Calculated properties

dihafnium sulfide (Hf2S) (P6_3/mmc)
functional: PET-MAD-S 1.6 (machine-learned potential)
mean atomic volume: 19.4 A^3/atom

Ti2W3 (C2/m)
functional: PBE
mean atomic volume: 16.2 A^3/atom

VMn2 (P6_3/mmc), on the lattice of TiMn2
functional: PBEsol
average nearest-neighbor distance ⟨dNN⟩: 2.434 Å
average distance from the V site to its 16 nearest neighbors: 2.776 Å

Rb2PbO3 (Cmcm), +1.6% uniaxial strain along [100], other dimensions held
functional: HSE06@PBE
computed smallest direct gap: 2.755 eV

Ti4ZnPbC2 (P-6m2)
functional: PBE
mean atomic volume: 14.9 A^3/atom

Li2MgPb (Fm-3m)
functional: PBEsol
computed bandgap energy: 0.00 eV

Co4InBi (P-6m2), at 12 GPa
functional: PBEsol
mean atomic volume: 13.0 A^3/atom

ordered Hf0.5Ti0.5TaSi2 (Pmmm)
functional: PET-OMat-S (machine-learned potential)
modulus of rigidity (Hill average): 58.39 GPa
Young's modulus (Voigt–Reuss–Hill average): 155.3 GPa

aluminium telluride (Al2Te3) (Cc)
functional: vdW-DF-cx
enthalpy of formation: -0.42 eV/atom
measured: Al2Te3 (phase not stated): formation enthalpy -78 kcal/mol (298 K, combustion microbomb calorimetry)

pyrochlore-type scandium disilicate, at 6 GPa
functional: r²SCAN
mean atomic volume: 8.9 A^3/atom
measured: Sc2Si2O7 (C2/m) at ambient pressure: volume 11.47 Å³/atom (diffraction)

Hf7NbN8 (C2/m)
functional: SevenNet-l3i5 (machine-learned potential)
remark: without LO-TO splitting
maximum zone-center phonon frequency (no LO-TO splitting): 517 1/cm

Mg4Hg3O7 (R-3m)
functional: r²SCAN
remark: doubtful
average DOS within approximately ±0.4 eV of the Fermi level: 0.048 states/eV per atom

Mo4SSeTe6 (Pm)
functional: rev-vdW-DF2
mean atomic volume: 23.9 A^3/atom

Si3C5 (P-43m), -2.25% biaxial strain in the (001) plane, other dimensions held
functional: GW (G0W0 from PBE)
computed smallest direct gap: 2.025 eV

NiMn (Amm2), at 15 GPa
functional: PBEsol
mean atomic volume: 10.0 A^3/atom
measured: NiMn (P4/mmm) at ambient pressure: volume 11.89 Å³/atom (diffraction)

H2NiO2 (P-3m1), -0.75% biaxial strain in the (0001) plane
functional: r2SCAN+rVV10
magnetic moment per atom: 0.40 μB per atom

PbAl2TiO6 (P4/mmm)
functional: SCAN
remark: doubtful
electron effective mass: 1.20 m_0

HfN (P63/mmc)
functional: r²SCAN
remark: without LO-TO splitting
maximum zone-center phonon frequency (no LO-TO splitting): 648 1/cm

MgCdZnO3 (Cm)
functional: PBE+D3
remark: doubtful
reciprocal of the direction-averaged inverse hole effective mass: 0.547 m_0

MgScGaO4 (R3m), +3% biaxial strain in the (0001) plane
functional: HSE06
computed smallest direct gap: 4.854 eV

Zr2SnPtSe8, two-dimensional crystal, +1.6% uniaxial strain along a shortest lattice vector
functional: HSE06@PBE
remark: doubtful: the k-points may have missed a band edge, or a crossing of bands
computed bandgap energy: 0.94 eV

YbMn2Sb2 (P-3m1), -1% biaxial strain in the (0001) plane
functional: WC
magnetic moment per atom: 0.00 μB per atom

AsGa2Al5N8 (P-42m), on the lattice of InGa2Al5N8
functional: PBE
remark: doubtful: the gap is so narrow that the bands may be crossed or inverted
computed bandgap energy: 0.13 eV

WGe2 (I4/mmm)
functional: PBE+D3(BJ)
theoretical density: 12.16 g/cm3
average nearest-neighbor distance ⟨dNN⟩: 2.682 Å
length of lattice vector a: 3.309 Å
lattice constant c: 8.206 Å
average distance from the Ge site to its 4 nearest neighbors: 2.690 Å
measured: density 12.1 g/cm³ (MoSi2 type, X-ray density, Ge-rich limit of homogeneity range, X-ray powder diffraction), a = 3.32, c = 8.192 Å (powder, diffraction)

tantalum trialuminide (TaAl3) (I4/mmm), on the lattice of VAl3
functional: r²SCAN
elastic stiffness coefficient c33: 389.5 GPa
elastic stiffness coefficient c44: 151.5 GPa
Hill-averaged Poisson ratio: 0.204
polycrystalline longitudinal sound velocity: 7.167 km s⁻¹
vt (polycrystal): 4.372 km s⁻¹
ΘD (elastic): 590.7 K

Ba3NAs (Pm-3m), -0.5% uniaxial strain along [111]
functional: PBEsol
computed bandgap energy: 0.00 eV

tetragonal molybdenum dioxide
functional: r²SCAN
largest local spin magnetic moment μ_spin: 1.865 Bohr magnetons

AlB2-type MgB2 (P6/mmm)
functional: PET-OMAD-S (machine-learned potential)
modulus of rigidity (Hill average): 121.8 GPa
Young's modulus (Voigt–Reuss–Hill average): 288.6 GPa
elastic stiffness coefficient c11: 442.8 GPa
elastic stiffness coefficient c12: 77.49 GPa
elastic stiffness coefficient c13: 16.25 GPa
elastic stiffness coefficient c33: 305.4 GPa
measured: shear modulus 115.6 GPa (polycrystal, 295 K, resonant ultrasound spectroscopy), Young's modulus 273.5 GPa (ceramic, resonant ultrasound spectroscopy)

Cs2CdSeSO6 (R-3m), R-3m order with 0% unlike pairs
functional: PBE0
remark: doubtful: it includes the strain energy of another functional's geometry
energy difference ΔE with respect to the R3m ordered configuration: 2.797 meV atom⁻¹

GeSiAs2Cl2 (C2)
functional: PBE+D3
mean atomic volume: 30.5 A^3/atom

BiSbSTe2 (R3m)
functional: r2SCAN+rVV10
computed bandgap energy: 0.73 eV

Ni4AgZn5 (P4/mmm), -0.75% uniaxial strain along [110]
functional: PBE
mean transverse normal strain: 0.301 %